{"formula": "triclinic CeHf3O8", "sg": "P-1, No. 2", "xc": "HSE06", "volume [Å³/atom]": 12.2}
{"formula": "TlCuS", "sg": "P4/nmm", "xc": "r2SCAN", "volume [Å³/atom]": 21.3}
{"formula": "hexagonal Y2AsBr2", "sg": "P6_3/mmc, No. 194", "xc": "vdW-DF3-opt2", "volume [Å³/atom]": 27.9}
{"formula": "cubic K4PbGe3", "sg": "P-43n, No. 218", "xc": "r2SCAN", "volume [Å³/atom]": 34.9}
{"formula": "MgMn(BO3)2", "sg": "R-3", "xc": "r2SCAN+U", "volume [Å³/atom]": 8.7}
{"formula": "cubic Pd6Ag2P", "sg": "Fm-3m, No. 225", "xc": "r2SCAN", "volume [Å³/atom]": 16.0}
{"formula": "cubic Sc3TaN4", "sg": "Pm-3m, No. 221", "xc": "r2SCAN", "volume [Å³/atom]": 11.0}
{"formula": "monoclinic Li3PbBi3ZnCl16", "sg": "P2, No. 3", "xc": "r2SCAN+rVV10", "volume [Å³/atom]": 23.9}
{"formula": "trigonal AlGe2Si2As", "sg": "P3m1, No. 156", "xc": "r2SCAN", "volume [Å³/atom]": 21.9}
{"formula": "rhombohedral MgSiF6", "sg": "R-3, No. 148", "xc": "r2SCAN", "volume [Å³/atom]": 11.2}
{"formula": "monoclinic Sc4Zr2Si6O19N2", "sg": "C2/m, No. 12", "xc": "r2SCAN", "volume [Å³/atom]": 11.7}
{"formula": "tetragonal MgAuAl", "sg": "I4mm, No. 107", "case": "nonmagnetic calculation", "xc": "r2SCAN", "volume [Å³/atom]": 17.3}
{"formula": "orthorhombic BaSrGe", "sg": "Pnma, No. 62", "xc": "LAK", "volume [Å³/atom]": 37.7}
{"formula": "BaCdSi", "sg": "P4/nmm", "xc": "r2SCAN+rVV10", "volume [Å³/atom]": 27.9}
{"formula": "orthorhombic CsFe4Te4", "sg": "Imm2, No. 44", "xc": "r2SCAN", "volume [Å³/atom]": 31.9}
{"formula": "Sn2Te3", "sg": "R-3m", "xc": "r2SCAN+rVV10", "volume [Å³/atom]": 31.7}
{"formula": "rhombohedral Ba3SrCa3", "sg": "R3, No. 146", "xc": "r2SCAN", "volume [Å³/atom]": 54.6}
{"formula": "monoclinic MgCd3Si4P8", "sg": "Cc, No. 9", "xc": "HSEsol", "volume [Å³/atom]": 20.8}
{"formula": "Ba8PtTe5", "sg": "R-3m", "xc": "r2SCAN+rVV10", "volume [Å³/atom]": 46.0}
{"formula": "tetragonal Cu2In3Al", "sg": "P4/nmm, No. 129", "xc": "r2SCAN", "volume [Å³/atom]": 19.4}
{"formula": "triclinic Y6BeI12", "sg": "P-1, No. 2", "xc": "r2SCAN", "volume [Å³/atom]": 39.8}
{"formula": "monoclinic Bi2WO6", "sg": "P2/c, No. 13", "expt.": "Bi2WO6 (Pca21): volume 13.53 Å³/atom (296 K, diffraction)", "xc": "HSE06", "volume [Å³/atom]": 14.5}
{"formula": "monoclinic V2SiB2O10", "sg": "C2, No. 5", "xc": "r2SCAN+U", "volume [Å³/atom]": 14.1}
{"formula": "orthorhombic MgAlNOF6", "sg": "Ima2, No. 46", "xc": "r2SCAN+rVV10", "volume [Å³/atom]": 12.3}